Calculated properties

- Al2PAs [R3m]: PBEsol unit-cell parameter a 3.941 Å, cell length c 19.32 Å, density 3.064 g/cc, mean nearest-neighbour distance 2.393 Å, mean interatomic distance between arsenic and its 4 nearest neighbouring atoms 2.439 Å
- Ni2Co2Si7Ge [Fmm2], neutral boron at an interstitial site, simulation box of 24 atoms: r2SCAN DOS within ~0.4 eV of EF 0.192 states/eV per atom
- Ni2Pt [P-3m1]: PBEsol V/N 12.3 Å3/atom
- (110)-oriented zincblende InSb surface [F-43m], 9.4-Å-thick slab: PBE+D3 (remark: doubtful: it includes the strain energy of another functional's geometry) γ_surf 0.49 J/m2
- WS2 [P63/mmc]: LDA V/N 17.1 Å3/atom; vs measured: volume = 17.68 Å³/atom (diffraction)
- (10-10)-oriented AlGa5N6 surface [P31m], 14.3-Å-thick slab: MACE-MPA-0 (machine-learned potential) γ_surf 1.58 J/m2
- (100)-oriented Os2LaSi2 surface [I4/mmm], 6.3-Å-thick slab: MACE-MPA-0 (machine-learned potential) γ_surf 1.93 J/m2
- (11-20)-oriented Al2AsBi surface [P3m1], 6.4-Å-thick slab: PBE+D3 ionization energy 4.67 eV
- GeSb2STe3 [R3m]: LDA (remark: without LO-TO splitting) highest-frequency Γ mode without LO–TO splitting 218 cm^-1
- SnSiO4 [P2_1], nitrogen replacing oxygen (site 7 of 8), 1-in-16 replacement: MACE-MPA-0 (machine-learned potential) (remark: doubtful: it relaxed to a cell whose proportions differ from the given one's by over 8%) energy of substitution 4.43 eV
- Si6CGe5 [P3m1], neutral Ge vacancy (site 1 of 5), 36-atom cell: GFN1-xTB (tight binding) DOS within ~0.4 eV of EF 0.264 states/eV per atom
- MoW2Si6 [Fmmm]: PBE K0 214 GPa
- ZrHfSe2Te2 [P2/m]: LDA DOS within ~0.4 eV of EF 0.246 states/eV per atom
- (11-20)-oriented Pb2STe surface [R-3m], 6.7-Å-thick slab: HSEsol theoretical minimum direct energy gap 0.542 eV
- (100)-oriented GeSiN2O surface [P2_1], 9.6-Å-thick slab: LDA theoretical energy band gap 2.90 eV
- GaS [R-3m], isolated sheet, layer number N = 1: PBE+D3(BJ) mean nearest-neighbour distance 2.346 Å, thickness between the outermost atoms 4.630 Å, unit-cell parameter a 3.597 Å
- AlFe [Pm-3m], silicon replacing aluminum, 1-in-16 replacement: PBE energy of substitution -0.62 eV
- wurtzite MgO [P63mc], (10-10) surface, 5.7 Å film: HSE06@PBE EA 2.42 eV; vs measured: MgO (Fm-3m): electron affinity = 1 eV
- HfNb2CN2 [P-3m1], (10-10) surface, 5.5 Å film: PBEsol γ_surf 2.70 J/m2
- V2ZnO6 [C2], neutral zinc monovacancy, simulation box of 36 atoms: PBEsol total spin moment per cell 2 μB, largest local spin magnetic moment μ_spin 0.194 μB
- (110)-oriented SnCoRu2 surface [Fm-3m], 6.5-Å-thick slab: PBEsol γ_surf 1.91 J/m2
- Ti3ZrSi4 [Pmmm]: PBEsol unit-cell parameter a 3.680 Å, b-axis lattice constant 4.251 Å, cell length c 7.655 Å, density 4.813 g/cc, mean nearest-neighbour distance 2.632 Å, mean interatomic distance between zirconium and its 12 nearest neighbouring atoms 2.806 Å
- MoWTe4 [Cm], isolated sheet, layer number N = 1: LDA EA 4.02 eV
- ZrTiC2 [P4/mmm], neutral C vacancy (next to 2 Ti and 4 Zr), 32-atom cell, from the pure elements: PBE ΔEf 0.84 eV